Simulation summary

WC predicts that Ta2AgCu3 (P3m1, No. 156) has an average DOS within approximately ±0.4 eV of the Fermi level of 0.575 states/eV per atom.
PET-MAD-S 1.6 (machine-learned potential) predicts that a (11-20)-oriented surface of Si9C (R3m, No. 160) (3.7 Å film) has a specific surface energy of 1.00 J m⁻².
r2SCAN gives a (11-20)-oriented surface of NaSnP (P63mc, No. 186) (7.7 Å film) (remark: doubtful: it includes the strain energy of another functional's geometry) a specific surface energy of 0.65 J m⁻².
r2SCAN gives a (11-20)-oriented surface of CoNiSi4 (R-3m, No. 166) (5.7 Å film) an average nearest-neighbor distance ⟨dNN⟩ of 2.291 Å, a slab thickness between the outermost nuclei of 3.836 Å and a shortest interatomic distance of 2.279 Å.
RPBE gives a (11-20)-oriented surface of Mg2SSe (R-3m, No. 166) (7.5 Å film) an ionization energy of 5.08 eV.
MACE-MPA-0 (machine-learned potential) gives Pb2TiSnO6 (I4mm, No. 107) an elastic stiffness constant C44 of 1.30 GPa and a νH of 0.393.
PET-MAD-S 1.6 (machine-learned potential) predicts that a (100)-oriented surface of Pb5S3Se2 (Imm2, No. 44) (6.4 Å film) has a specific surface energy of 0.52 J m⁻².
PBEsol gives the (11-20) surface of Cu2GaInO4 (P-3m1) (4.7 Å film) a theoretical bandgap of 0.34 eV.
HSE06@PBE gives a sheet of MgPbO2 (P4mm) (1 layer) (remark: doubtful) an ionization energy of 5.33 eV.
PBEsol gives Hf4CN (Cmmm, No. 65) an a-axis lattice constant of 7.521 Å, a b of 7.538 Å, a cell parameter along the c axis of 3.273 Å, a crystallographic density Dx of 13.24 g/cm³, an average nearest-neighbor distance ⟨dNN⟩ of 2.231 Å and a shortest interatomic distance of 2.226 Å.
In experiments on bulk VO2 (monoclinic), the band gap is 0.7 eV (semiconducting phase below 68 C). PBE+U predicts that a (001)-oriented surface of rutile vanadium dioxide (P42/mnm, No. 136) (7.1 Å film) has a theoretical bandgap of 0.70 eV.
r2SCAN+rVV10 gives S substituting for Cl in CaCl2 (R-3m) (1 in 32) (remark: doubtful: it includes the strain energy of another functional's geometry) a substitution energy of 3.59 eV.
PBEsol predicts that Mn9AgIr2N3 (P-3m1, No. 164) has an average DOS within approximately ±0.4 eV of the Fermi level of 1.024 states/eV per atom, a spin polarization P close to the Fermi level of 24.57 % and a maximum site-projected spin moment of 2.810 Bohr magnetons.
MACE-MPA-0+D3(BJ) (machine-learned potential) gives GeSnSi2O8 (P3, No. 143) a mean atomic volume of 18.3 A^3/atom.
As measured, PbFCl (P4/nmm) has a band gap of 5.2 eV (single crystal, reflection spectroscopy). PBE predicts that matlockite (PbFCl) (P4/nmm, No. 129) has a theoretical largest spacing between adjacent energy levels near the Fermi level of 3.464 eV and a theoretical HOMO-LUMO energy gap ΔEHL of 3.464 eV.
PBE gives a sheet of BiScSb2Se2Te4 a theoretical bandgap of 0.85 eV.
PBE predicts that the (001) surface of bcc Fe (Im-3m) (9.8 Å film) has a magnetization M of 2.51 μB/atom.
r2SCAN predicts that a neutral neodymium antisite on the rhodium site in NdRh2Si2 (I4/mmm, No. 139) (25-atom cell) has an average DOS within approximately ±0.4 eV of the Fermi level of 0.408 states/eV per atom.
PBE gives BiSbSn2O7 (Imma, No. 74) an average distance from Sb to its 8 nearest neighbors of 2.517 Å.
r2SCAN gives a germanium dopant on an arsenic site (site 2 of 7) in In6Ga2PAs7 (Pm, No. 6) (1 in 14) (remark: doubtful: the moment doesn't fit the electron count, so bands are partly filled on this k-mesh) a M_tot per cell of 0.519 Bohr magnetons and a maximum site-projected spin moment of 0.079 Bohr magnetons.
LDA predicts that KRbSr2Cl6 (Cmmm, No. 65) (remark: doubtful) has a hole effective mass (harmonic mean over directions) of 1.681 m₀.
When Ti (P63/mmc) is measured, the mean surface energy is 1.7 J/m². PBEsol gives a (11-20)-oriented surface of α-titanium (10.3 Å film) (remark: doubtful: it includes the strain energy of another functional's geometry) a specific surface energy of 2.24 J m⁻².
PBE gives Ta2NbSi6 (C222) a lowest zone-center optical phonon frequency (negative if imaginary) of 114.0 cm⁻¹.
PBEsol gives a (111)-oriented surface of Fe3Ge (Pm-3m, No. 221) (4.1 Å film) a vacuum work function of 4.83 eV.
PET-OMat-S (machine-learned potential) predicts that a (11-20)-oriented surface of Ga2AsBi (P3m1, No. 156) (6.5 Å film) has a specific surface energy of 0.29 J m⁻².
PBE gives a (001)-oriented surface of Mg2Cd (Cmcm, No. 63) (12.6 Å film) a specific surface energy of 0.54 J m⁻².
PBEsol predicts that a 2D form of arsenic selenide (R-3m, No. 166) (3 layers) has an ionization energy of 5.13 eV.
rSCAN predicts that a nitrogen dopant on an oxygen site (site 3 of 3) in tantala (Cmmm, No. 65) (20% N) has a theoretical HOMO-LUMO energy gap ΔEHL of 0.766 eV.
PBE0 gives a gallium dopant on a nickel site (site 3 of 3) in Rb4Pd3Ni3S8 (C2, No. 5) (1 in 6) a theoretical largest spacing between adjacent energy levels near the Fermi level of 2.059 eV, a theoretical HOMO-LUMO energy gap ΔEHL of 2.059 eV, a M_tot per cell of 1 Bohr magnetons and a maximum site-projected spin moment of 0.883 Bohr magnetons.
rigid-ion Morse (force field) predicts that Mg4ZnO5 (Immm, No. 71) (remark: without LO-TO splitting) has a highest Γ-point phonon frequency of 677 cm⁻¹.
r2SCAN+rVV10 predicts that a 2D form of BiSbSe3 (R3m, No. 160) (2 layers) has a theoretical bandgap of 0.55 eV.
PBEsol predicts that the neutral aluminum vacancy in cubic Laves phase cerium dialuminide (24-atom cell) has a mean outward relaxation of the nearest neighbours around the defect of -0.039 Å and a maximum displacement of a host atom from its unrelaxed position of 0.092 Å.